First-principles data

Within HSE06@PBE, GeO<sub>6</sub>Si<sub>2</sub> [No. 5] (under biaxial strain of -2.25% in the (100) plane, other dimensions fixed) is found to have a computed bandgap of 6.4 eV.
Within PBEsol, MoSi2-type Al<sub>2</sub>Os (+1.6% equibiaxial strain in (001)) (remark: without LO-TO splitting) is found to have an ω<sub>max</sub>(Γ) of 462 cm-1.
MoNi<sub>2</sub>Pt<sub>2</sub>Ti [No. 12] was studied in PBE, where its lattice constant a equals 8.789 angstrom, its unit-cell parameter b equals 2.761 angstrom, its cell length c equals 7.587 angstrom, its calculated density equals 12.82 g/cm³, its average nearest-neighbor distance equals 2.637 angstrom and its conventional-cell β equals 113.5 degrees.
Al<sub>3</sub>As<sub>2</sub>InP<sub>2</sub> [No. 25] (uniaxially strained by +0.8% along [100]) was studied in MACE-MPA-0 (machine-learned potential), where its E(ε) − E(0) equals 0.465 meV atom⁻¹ and its uniaxial stress (+ tensile, − compressive) equals 0.797 GPa.
Within PBEsol, TiS2 [I-42d] is found to have a computed bandgap of 1.4 eV. Measurements on TiS2 (P-3m1) find a band gap of 0.3 eV (give or take 0.1, an indirect gap, at an unstated temperature, by angle-resolved photoemission, on a nearly stoichiometric sample).
GeSiTiV [No. 25] (+3.6% equibiaxial strain in (001)) was studied in PBE, where its mean atomic volume equals 15 Å³ per atom.
Within MACE-MPA-0 (machine-learned potential), KLaCr2O6 [P4/mmm] is found to have a softest optical mode frequency at q = 0 (negative if unstable) of -114.1 cm-1.
Mo4SeTe7 [P3m1] was studied in GLLB-SC, where its harmonic average of the effective mass of holes over crystal directions equals 1.647 m0.
FeB-type manganese monoboride (uniaxially strained by -1% along [100]) was studied in PBE, where its lattice constant a equals 5.387 angstrom, its unit-cell parameter b equals 2.989 angstrom, its cell length c equals 4.122 angstrom, its calculated density equals 6.581 g/cm³, its average nearest-neighbor distance equals 1.982 angstrom and its min. Mn–1NN distance equals 2.158 angstrom. When MnB (Pnma) is measured, a = 5.58, b = 2.98, c = 4.15 Å (room-temperature XRD, on the paper's own axes). When unstrained MnB (Pnma) is measured, the density is 6.32 g/cm³ (X-ray).
Within GW (G0W0 from PBE), BaTiO<sub>3</sub> (barium titanate) [No. 38] (uniaxially strained by +1.5% along [010]) is found to have a computed minimum direct band gap of 4.345 eV. When unstrained BaTiO3 (P4mm) is measured, the smallest direct gap is 3.05 eV (298 K, optical absorption).
O<sub>3</sub>PbRb<sub>2</sub> [No. 36] (under biaxial strain of -3% in the (001) plane, other dimensions fixed) was studied in PET-MAD-S 1.6 (machine-learned potential), where its E(ε) − E(0) equals 12.54 meV atom⁻¹ and its average in-plane normal stress (+ tensile, − compressive) equals -3.522 GPa.
Within PBEsol, MnCo4Ni3 [P-4m2] (-1.5% biaxial strain in the (100) plane) is found to have a mean atomic volume of 10 Å³ per atom.